- Ta2MoC3 [C2/m], +0.75% uniaxial strain along [001]: PET-OMat-S (machine-learned potential) V/N 11 Å^3/atom
- Cd2Hg3Se2Te3 [Imm2], -1.5% biaxial strain in the (001) plane: GGA-PBEsol V/N 32 Å^3/atom
- RuRhNiAl3 [P4mm]: MACE-MPA-0 (machine-learned potential) V/N 13 Å^3/atom
- Ta6CN5 [P2/m]: PET-MAD-S 1.6 (machine-learned potential) V/N 11 Å^3/atom
- Na2La2SbCl5 [I4/mmm], at 8 GPa: SevenNet-l3i5+D3(BJ) (machine-learned potential) V/N 27 Å^3/atom
- AuRuC2O6 [R-3]: PET-OMat-S (machine-learned potential) (remark: doubtful: it relaxed to a cell whose proportions differ from the given one's by over 8%) V/N 11 Å^3/atom
- AgBi2 [I4/mmm]: GGA-PBEsol V/N 26 Å^3/atom
- HfZr2GeO8 [Amm2]: MACE-MPA-0 (machine-learned potential) V/N 11 Å^3/atom
- Sc2TiSiO7 [Cm], +1% uniaxial strain along [100]: MACE-MPA-0 (machine-learned potential) V/N 13 Å^3/atom
- CuInO2 [P4mm], at 6 GPa: GGA-PBE V/N 12 Å^3/atom; vs expt.: CuInO2 (R-3m) at ambient pressure: volume = 13.60 Å³/atom (diffraction)
- PtNi2 [I4/mmm], -0.8% uniaxial strain along [110]: PET-OMat-S (machine-learned potential) V/N 13 Å^3/atom
- ordered Ge0.4Si0.6 [R-3m], +1.5% biaxial strain in the (11-20) plane: PET-OMAD-S (machine-learned potential) V/N 21 Å^3/atom